* Mg$_3$NiAu$_2$ in P4/mmm: LDA volume per atom 15.5 A^3/atom
* CsCl-type LaSb in Pm-3m: MACE-MPA-0 (machine-learned potential) volume per atom 31.4 A^3/atom [lab value: LaSb (Fm-3m): volume 34.35 Å³/atom (diffraction)]
* Lu6PdIn2 in P-62m: r2SCAN volume per atom 26.0 A^3/atom
* Co$_5$CuAg$_6$ in Cmmm: PBEsol volume per atom 13.8 A^3/atom
* Sc$_6$TeO$_{12}$ in R$\bar{3}$, at 12 GPa: CHGNet 0.3.0 (machine-learned potential) volume per atom 10.9 A^3/atom
* 87R-SiC in R3m: SG4 volume per atom 10.3 A^3/atom [lab value: volume 10.36 Å³/atom (diffraction)]
* C$_5$H$_5$BrClN in Pca2$_1$, at 0.5 GPa: PET-OMat-S+D3(BJ) (machine-learned potential) volume per atom 12.1 A^3/atom [lab value: C5H5BrClN (Pca21) at ambient pressure: volume 12.89 Å³/atom (297 K, diffraction)]
* Nb$_8$Fe in I4/mmm: PBEsol volume per atom 16.6 A^3/atom